Computed values

Task: estimate the MS2 result for TiMoTaC3 in P3m1 (at 16 GPa).
Answer: average DOS within approximately ±0.2 eV of the Fermi level 0.371 states/eV per atom

Task: estimate the HSE06 result for MgMn2Sn2O5 in Cm (remark: not the ground state; doubtful).
Answer: harmonic mean of the directional hole effective masses 2.052 mₑ

Task: estimate the r²SCAN result for TaMoRuCo<sub>4</sub>Rh in Amm2 (under uniaxial strain of -3% in the [100] direction).
Answer: average volume per atom 12 Å3/atom

Task: estimate the PBEsol result for VNi<sub>3</sub>Se<sub>4</sub> in P-42m.
Answer: average volume per atom 18 Å3/atom

Q: What does HSE06 give for RuCo2NiAl4 in P4/mmm (+2.4% biaxial strain in the (100) plane, other dimensions held)?
A: The computed electronic band gap is 0.0 eV.

Q: What does HSE06 give for Ba<sub>4</sub>Fe in Pm-3m?
A: The heat of formation is 0.3 eV per atom.

Q: What does N12 give for Sr4GeTeSe4 in I4/m (remark: doubtful)?
A: The harmonic mean of the directional hole effective masses is 0.217 mₑ.

Q: What does BLYP give for Mg<sub>6</sub>GeO<sub>8</sub> in Fm-3m (ε<sub>biax</sub> = -1.6% in the (001) plane)?
A: The CBM effective mass is 0.39 mₑ.

Task: estimate the PBEsol result for AgInTe2 in Pmn21.
Answer: average DOS within approximately ±0.4 eV of the Fermi level 0.119 states/eV per atom and energy relative to the I-42d ordering 47.84 meV atom⁻¹

Q: What does SevenNet-0 (machine-learned potential) give for ordered LiNbSe<sub>0.5</sub>S<sub>2.5</sub> in Cm?
A: The heat of formation is -1.0 eV per atom.

Task: estimate the HSE06 result for Mg<sub>3</sub>HgZn<sub>3</sub>O<sub>7</sub> in R3m.
Answer: computed electronic band gap 1.2 eV

Task: estimate the GW (G₀W₀@PBEsol) result for h-boron nitride in P6<sub>3</sub>/mmc.
Answer: computed minimum direct energy gap 5.136 eV
In experiments on BN (hexagonal (layered), P63/mmc), the smallest direct gap is 6.42 eV (film, 300 K, photocurrent excitation spectroscopy).

Task: estimate the BEEF-vdW result for Mo4N3 in C2/m.
Answer: average volume per atom 11 Å3/atom

Q: What does r2SCAN-L give for NpBr3 in P63/m (+2.4% biaxial strain in the (0001) plane)?
A: The net magnetic moment μ is 1.0 μB/atom.

Q: What does MACE-MPA-0 (machine-learned potential) give for TiGe<sub>2</sub>O<sub>6</sub> in P-31m (same cell size and shape as ZrGe<sub>2</sub>O<sub>6</sub>)?
A: The elastic stiffness constant C<sub>44</sub> is 93.16 GPa, the Hill-averaged Poisson ratio is 0.223, the polycrystalline P-wave velocity is 7.176 km/s, the polycrystalline transverse sound velocity is 4.287 km/s and the elastic-constant Debye temperature T<sub>D</sub> is 637.4 K.

Q: What does rVV10 give for C<sub>6</sub>HCl<sub>2</sub>N<sub>3</sub>O<sub>6</sub> in C2 (external pressure of 1.5 GPa) (remark: doubtful)?
A: The harmonic mean of the directional hole effective masses is 4.359 mₑ.

Task: estimate the PBEsol result for Rb<sub>2</sub>I<sub>3</sub>BrF<sub>2</sub> in Pmm2.
Answer: energy relative to the I4mm ordering -6.703 meV atom⁻¹

Q: What does BLYP give for digallium pentatelluride in C2/m?
A: The computed electronic band gap is 0.0 eV.
In the lab, Ga2Te5 (I4/m) shows a smallest direct gap of 1.36 eV (film, optical absorption corrected for scattering).

Task: estimate the PBEsol result for double perovskite Ba2CdWO6 (P = 3 GPa).
Answer: average volume per atom 14 Å3/atom

Q: What does r²SCAN give for Co<sub>2</sub>Pb<sub>3</sub> in P-3m1?
A: The average volume per atom is 22 Å3/atom.

Q: What does PBE0@PBE give for ε-tellurium tetraiodide (under uniaxial strain of +1.5% in the [001] direction)?
A: The computed minimum direct energy gap is 3.122 eV.

Task: estimate the LDA result for Ti2Ru3Ni2Al3 in P4mm (remark: doubtful: it includes the strain energy of another functional's geometry).
Answer: heat of formation -0.7 eV per atom

Q: What does r²SCAN give for NbWRuCo<sub>5</sub> in Pmm2?
A: The average volume per atom is 12 Å3/atom.

Task: estimate the DD-r2SCANH result for AgGa<sub>2</sub>S<sub>3</sub>Br in Cm (same cell size and shape as AgGa<sub>2</sub>S<sub>3</sub>I).
Answer: computed minimum direct energy gap 2.880 eV